First-principles data

With r2SCAN, we obtain for a sulfur atom occupying an arsenic lattice site (S_As) (site 2 of 3) in In₈As₃Sb₅ (Cm, monoclinic) (1 of 9 replaced) a lattice constant a of 7.858 Å, a lattice constant b of 4.531 Å, a lattice constant c of 29.55 Å and a change in volume per atom of 0.242 %. With r2SCAN, we obtain for a rhenium atom occupying a tungsten lattice site (Re_W) in WHfSi (Pnma, orthorhombic) (1 of 8 replaced) a lattice constant a of 6.908 Å, a lattice constant b of 3.494 Å, a lattice constant c of 8.131 Å, a mean distance from the doped site to its 6 nearest neighbours of 2.619 Å and a change in volume per atom of -0.493 %. With PBEsol, we obtain for a (001) film of ErTiGe (about 8 Å thick) a lattice constant a of 4.004 Å, a mean distance to the nearest neighbour of 2.784 Å and a height between the outermost atoms of 5.154 Å. Calculations on a carbon atom occupying a boron lattice site (C_B) in CaBSi (P-6m2, hexagonal) (x_C = 25%) with r2SCAN yield a lattice constant a of 3.489 Å, a lattice constant c of 4.387 Å, a mean distance from the doped site to its 3 nearest neighbours of 1.985 Å and a change in volume per atom of -2.852 %. With r2SCAN, we obtain for ScNi2P2 (P-3m1) a lattice constant a of 3.705 Å and a lattice constant c of 6.026 Å. With r2SCAN, we obtain for a bismuth atom occupying a niobium lattice site (Bi_Nb) (12-fold site) in Nb₅Te₄ (I4/m, tetragonal) (1 of 15 replaced) a lattice constant a of 10.49 Å, a lattice constant c of 3.944 Å, a mean distance from the doped site to its 12 nearest neighbours of 2.962 Å and a change in volume per atom of 8.845 %. Calculations on an iron atom occupying a germanium lattice site (Fe_Ge) in In₂NiGeO₆ (R3, rhombohedral) (1 of 4 replaced) with r2SCAN yield a lattice constant a of 5.246 Å, a lattice constant c of 13.77 Å, a mean distance from the doped site to its 6 nearest neighbours of 1.992 Å and a change in volume per atom of 0.012 %. Calculations on N substituting for P (site 1 of 2) in SrV2P4O14 (P-1) (1 in 8) with PBEsol yield a lattice constant a of 4.766 Å, a lattice constant b of 7.107 Å, a lattice constant c of 7.747 Å, a mean distance from the doped site to its 4 nearest neighbours of 1.540 Å and a change in volume per atom of -1.583 %. As measured, CuCl (F-43m) has a = 5.41 Å (cF8) and a density of 4.14 g/cm³ (γ, zincblende). Calculations on zinc-blende CuCl (F-43m) with r2SCAN yield a lattice constant a of 5.356 Å, a density of 4.280 g/cm³, a mean distance to the nearest neighbour of 2.319 Å and a mean distance from Cl to its 4 nearest neighbours of 2.319 Å. Calculations on a zirconium atom occupying a hafnium lattice site (Zr_Hf) in HfAt₄ (P-1, triclinic) (1 of 6 replaced) with r2SCAN+D3(BJ) yield a lattice constant a of 7.297 Å, a lattice constant b of 8.221 Å, a lattice constant c of 8.223 Å, a mean distance from the doped site to its 6 nearest neighbours of 2.978 Å and a change in volume per atom of 0.035 %. With r2SCAN, we obtain for Nb₈As₃P₅ (Amm2, orthorhombic) a lattice constant a of 3.379 Å, a lattice constant b of 6.776 Å and a lattice constant c of 23.18 Å. Calculations on Ga₄In₃P₆As (Imm2, orthorhombic) with r2SCAN yield a lattice constant a of 3.997 Å, a lattice constant b of 4.004 Å and a lattice constant c of 40.00 Å. Calculations on a lithium atom occupying an indium lattice site (Li_In) in rh-In₂O₃ (1 of 12 replaced) with r2SCAN yield a lattice constant a of 5.487 Å, a lattice constant c of 14.60 Å, a mean distance from the doped site to its 6 nearest neighbours of 2.221 Å and a change in volume per atom of -0.540 %. With r2SCAN, we obtain for a nitrogen atom occupying a sulfur lattice site (N_S) (5-fold site) in SnGe₃S₂Te₂ (Pm, monoclinic) (1 of 8 replaced) a lattice constant a of 6.148 Å, a lattice constant b of 4.078 Å, a lattice constant c of 8.782 Å, a mean distance from the doped site to its 5 nearest neighbours of 2.545 Å and a change in volume per atom of -1.015 %. Calculations on a cadmium atom occupying a silver lattice site (Cd_Ag) (site 2 of 2) in Ag₅LaF₈ (I-4m2, tetragonal) (1 of 10 replaced) with r2SCAN yield a lattice constant a of 7.598 Å, a lattice constant c of 7.462 Å, a mean distance from the doped site to its 4 nearest neighbours of 2.233 Å and a change in volume per atom of 0.728 %. Calculations on an antimony atom occupying a niobium lattice site (Sb_Nb) in A15 Nb₃Ge (Pm-3n, cubic) (1 of 24 replaced) with r2SCAN yield a lattice constant a of 5.166 Å, a mean distance from the doped site to its 14 nearest neighbours of 3.074 Å and a change in volume per atom of 1.126 %. Calculations on a fluorine atom occupying a phosphorus lattice site (F_P) (5-fold site) in MoP₂ (Cmc2₁, orthorhombic) (1 of 24 replaced) with r2SCAN yield a lattice constant a of 3.161 Å, a lattice constant b of 11.19 Å, a lattice constant c of 5.013 Å, a mean distance from the doped site to its nearest neighbour of 2.193 Å and a change in volume per atom of 0.088 %. With r2SCAN, we obtain for a manganese atom occupying a chromium lattice site (Mn_Cr) in AlCr₂Ti₂C₃ MAX phase (x_Mn = 25%) a lattice constant a of 2.988 Å, a mean distance from the doped site to its 3 nearest neighbours of 1.961 Å and a change in volume per atom of -1.158 %. With HSE06, we obtain for CsHSe (R3m, rhombohedral) a lattice constant a of 5.694 Å and a lattice constant c of 11.28 Å. With r2SCAN+D3(BJ), we obtain for Sn₄S₃Se₅ (P3m1, trigonal) a lattice constant a of 3.763 Å and a lattice constant c of 24.46 Å. With HSE06+D3, we obtain for SnZrS₄ (P2₁/m, monoclinic) a lattice constant a of 6.071 Å, a lattice constant b of 3.646 Å, a lattice constant c of 12.73 Å, a density of 3.987 g/cm³, a mean distance to the nearest neighbour of 2.532 Å and a β of the conventional cell of 90.60 °. Calculations on an yttrium atom occupying a titanium lattice site (Y_Ti) in alpha-Ti₂O₃ (1 of 16 replaced) with r2SCAN yield a lattice constant a of 5.138 Å, a lattice constant c of 13.84 Å, a mean distance from the doped site to its 6 nearest neighbours of 2.217 Å and a change in volume per atom of 2.231 %. Calculations on CdCa₂Si (Fm-3m, cubic) with r2SCAN yield a lattice constant a of 7.368 Å, a density of 3.664 g/cm³, a mean distance to the nearest neighbour of 3.191 Å and a mean distance from Cd to its 8 nearest neighbours of 3.191 Å. With HSE06, we obtain for an arsenic atom occupying an oxygen lattice site (As_O) (site 5 of 5) in monoclinic Y₂O₃ (C2/m, monoclinic) (1 of 18 replaced) a lattice constant a of 14.06 Å, a lattice constant b of 3.613 Å, a lattice constant c of 8.911 Å, a mean distance from the doped site to its 5 nearest neighbours of 2.752 Å and a change in volume per atom of 6.158 %. Calculations on NiCu3Al3 (R3m) with r2SCAN yield a lattice constant a of 2.696 Å, a lattice constant c of 42.38 Å, a density of 6.166 g/cm³, a mean distance to the nearest neighbour of 2.524 Å and a shortest distance between two atoms of 2.467 Å. With r2SCAN, we obtain for TlMgO₆I (P312, trigonal) a lattice constant a of 5.179 Å, a lattice constant c of 4.688 Å, a density of 6.885 g/cm³, a mean distance to the nearest neighbour of 1.943 Å and a shortest distance between two atoms of 1.881 Å. With r2SCAN, we obtain for I substituting for S in La3Se2S (P-3m1) (1 in 4) a lattice constant a of 4.309 Å, a lattice constant c of 10.50 Å, a mean distance from the doped site to its 6 nearest neighbours of 3.225 Å and a change in volume per atom of 2.734 %. With r2SCAN, we obtain for Pt substituting for Cu in La2Ni3CuAs4 (P-4m2) (1 in 4) a lattice constant a of 4.280 Å, a lattice constant c of 9.496 Å, a mean distance from the doped site to its 4 nearest neighbours of 2.550 Å and a change in volume per atom of 0.560 %. Calculations on a selenium atom occupying an oxygen lattice site (Se_O) (3-fold site) in TiIn₂ZnO₆ (R3, rhombohedral) (1 of 24 replaced) with r2SCAN yield a lattice constant a of 5.396 Å, a lattice constant c of 14.91 Å, a mean distance from the doped site to its nearest neighbour of 2.461 Å and a change in volume per atom of 7.730 %. Calculations on CaLa3Te4 (Cmmm) with r2SCAN yield a lattice constant a of 9.174 Å, a lattice constant b of 12.93 Å and a lattice constant c of 4.556 Å. Calculations on Au2SnBi2 (P-1) with PBEsol yield a lattice constant a of 4.307 Å, a lattice constant b of 5.733 Å and a lattice constant c of 10.53 Å. As measured, PdSrSi3 (I4mm) has a = 4.296 Å (X-ray powder diffraction). With r2SCAN, we obtain for PdSrSi₃ (I4mm, tetragonal) a lattice constant a of 4.312 Å, a lattice constant c of 10.00 Å, a density of 4.969 g/cm³, a mean distance to the nearest neighbour of 2.611 Å and a shortest distance between two atoms of 2.442 Å.